Simulation summary

crystal; space group; system; observed; method; remark; theoretical direct band gap [eV]
CdSe; Pmmn; (100) surface, 10.8 Å film; bulk CdSe (α, P63mc): band gap 1.74 eV (298 K); hybrid DFT (HSE06); -; 2.148
KLiCu2Br4(001) surface; I222; 8.3 Å film; -; DFT-LDA; -; 2.176
lithium gallium oxide; I-42d; -; LiGaO2 (Pna21): band gap 5.6 eV (powder, optical band gap); vdW-DF3-opt2; -; 3.331
Cu3InSe4(100) surface; I-42m; 5.6 Å film; -; HISS; -; 1.543
CsCdBiBr6; P312; (11-20) surface, 14.5 Å film; -; hybrid DFT (HSE06); -; 4.235
MgGaAs; C2; (100) surface, 14.8 Å film; -; DFT (PBEsol); doubtful: the gap is so narrow that the bands may be crossed or inverted; 0.130
caesium tetrafluoroborate(001) surface; Pnma; 11.5 Å film; -; hybrid DFT (HSE06); -; 9.310
magnesium telluride; -; thin (010)-oriented layer, about 14 Å thick, with Se for the outermost Te; -; HSE12; -; 3.143
MgCd2Hg2S5(100) surface; I-4m2; 6.2 Å film; -; HISS+SOC; -; 2.543
Cs3F2Cl(10-10) surface; P-3m1; 7.6 Å film; -; HISS; -; 6.223
ZnInNO; Pmc2_1; -; -; evGW0@r2SCAN; -; 0.878
cadmium polonide(110) surface; F-43m; 7.1 Å film; -; DFT (PBEsol); -; 0.914
Pb3Sn3SeTe5(110) surface; P2/m; 7.7 Å film; -; DFT-LDA; -; 0.717
thallium chloroplatinate; Fm-3m; -; -; HSE12s; -; 3.138
RbSnCl2I; P2_1/m; -; -; PBEsol+D3(BJ); -; 2.026
Sr2HgAsSb; Cmc2_1; -; -; hybrid DFT (HSE06); -; 0.426